Crystal; Symmetry; Case; Theory; Remark; Result; experimental value
CdGeIn2O6; R3, no. 146; -; MACE-MPA-0 (machine-learned potential); -; atomic volume 12 A^3/atom; -
C2Ti3; R-3c, no. 167; -; PBEsol+DMFT; -; "highest long-lived on-site d-electron moment in the paramagnetic (PM) phase 0.107 Bohr magnetons; highest instantaneous on-site magnetic moment of the d electrons 1.555 Bohr magnetons; quasi-particle mass in units of the bare band mass 1.130"; -
LaPdZnGa2; I-4m2; -; PET-OMat-S (machine-learned potential); -; formation enthalpy -0.7 eV/atom; -
SnGe2Sb2Te6; R3m; at 2 GPa; r2SCAN+rVV10; -; electronic DOS in a window of about ±0.4 eV centered on the Fermi energy 0.226 states/eV per atom; -
Al2As3Ga2P; Fmm2, no. 42; -; PET-OMat-S (machine-learned potential); -; formation enthalpy -0.4 eV/atom; -
Ge2Ti2Y; I4/mmm, no. 139; -; rSCAN; -; atomic volume 19 A^3/atom; -
Ir2VZn; P4/mmm, no. 123; +2% biaxial strain in the (001) plane; PET-OMat-S (machine-learned potential); without LO-TO splitting; highest optical phonon frequency at Γ 276 cm^-1; -
I5K2P; I4mm, no. 107; -; SevenNet-l3i5 (machine-learned potential); -; "shear modulus (VRH average) 4.56 GPa; polycrystalline Young's modulus (Hill) 11.77 GPa; elastic stiffness c11 17.05 GPa; elastic stiffness c12 4.95 GPa; elastic stiffness c13 6.59 GPa; elastic stiffness c33 14.08 GPa"; -
Ge7Si3; R3m, no. 160; -2% biaxial strain in the (0001) plane; Tersoff (force field); without LO-TO splitting; highest optical phonon frequency at Γ 522 cm^-1; -
Ta2NbSi2; P4/mbm; -; PET-OMAD-S (machine-learned potential); -; "shear modulus (VRH average) 107.9 GPa; polycrystalline Young's modulus (Hill) 272.9 GPa; elastic stiffness c11 338.0 GPa; elastic stiffness c12 124.7 GPa; elastic stiffness c13 132.4 GPa; elastic stiffness c33 285.1 GPa"; -
In5N4P; R3m, no. 160; -2.25% uniaxial strain along [0001], other dimensions held; r2SCAN meta-GGA; -; "average nearest-neighbour interatomic distance 2.177 angstrom; shortest center-to-vertex distance in the N coordination polyhedron 2.127 angstrom; longest N bond length in the first coordination shell 2.195 angstrom"; -
Al2BP3; P3m1; at 3 GPa; PBE0; -; calculated Eg 2.4 eV; -
AgAlHfPd; F-43m, no. 216; -; RPA@r2SCAN; -; formation enthalpy -0.5 eV/atom; -
AlAsCa2O6; Fm-3m, no. 225; -; DFT (PBEsol); -; εs 32; -
N2NbTiZr2; Amm2, no. 38; -; DFT (PBEsol); -; atomic volume 14 A^3/atom; -
tin ditelluride; I4/mmm, no. 139; -; optB88-vdW; -; atomic volume 33 A^3/atom; -
MoNiPtTa; Pmmm, no. 47; -; DFT (PBEsol); -; formation enthalpy -0.3 eV/atom; -
CuRhTi4; P4/mmm, no. 123; -; PET-OMat-S (machine-learned potential); without LO-TO splitting; highest optical phonon frequency at Γ 326 cm^-1; -
CdTi2; I4/mmm, no. 139; -; HISS; -; "electronic DOS in a window of about ±0.2 eV centered on the Fermi energy 0.284 states/eV per atom; mean Fermi velocity ⟨vF⟩ 3.634 10⁵ m/s"; -
ZnPtNi2N; P4/mmm; -; DFT (PBEsol); -; "electronic DOS in a window of about ±0.4 eV centered on the Fermi energy 0.704 states/eV per atom; shear modulus (VRH average) 65.32 GPa; polycrystalline Young's modulus (Hill) 177.8 GPa; elastic stiffness c11 383.6 GPa; elastic stiffness c12 190.0 GPa; elastic stiffness c13 157.1 GPa"; -
C3Ta2Ti2; R3m, no. 160; -; PET-MAD-S 1.6 (machine-learned potential); -; atomic volume 12 A^3/atom; -
CdCN2; I-42d; -; optB88-vdW; -; formation enthalpy 0.1 eV/atom; -
GeBi2Te4; R-3m; -; r2SCAN+rVV10; without LO-TO splitting; highest optical phonon frequency at Γ 153 cm^-1; highest zone-centre phonon = 159.8 cm⁻¹ (single crystal, 4 K, Raman scattering)
IrN2PdSr2; Pmmm, no. 47; -; r2SCAN+rVV10; -; atomic volume 19 A^3/atom; -
HfHgTi; P4/nmm, no. 129; -; HSE06 hybrid DFT; -; atomic volume 20 A^3/atom; -
AuInZr; F-43m, no. 216; -; DFT-LDA; -; formation enthalpy -0.6 eV/atom; -
HfTi2GaB; P4/mmm; -; r2SCAN meta-GGA; without LO-TO splitting; highest optical phonon frequency at Γ 697 cm^-1; -
Al4As3InN2; I-4m2, no. 119; -; rVV10; -; electronic DOS in a window of about ±0.2 eV centered on the Fermi energy 0.127 states/eV per atom; -
Cr2FeMo; Fm-3m, no. 225; on the lattice of V2MoFe; r2SCAN meta-GGA; doubtful; lowest zone-centre optic mode frequency (negative when imaginary) 231.2 cm^-1; -
Cs2Li4Br5Cl; I-42m; at 0.5 GPa; r2SCAN0; -; calculated Eg 7.0 eV; -
BiI2LaO2; P4mm, no. 99; -; HSE06 hybrid DFT; -; atomic volume 27 A^3/atom; -
NiO6SrTe; P312, no. 149; -; r2SCAN meta-GGA; -; εs 10; -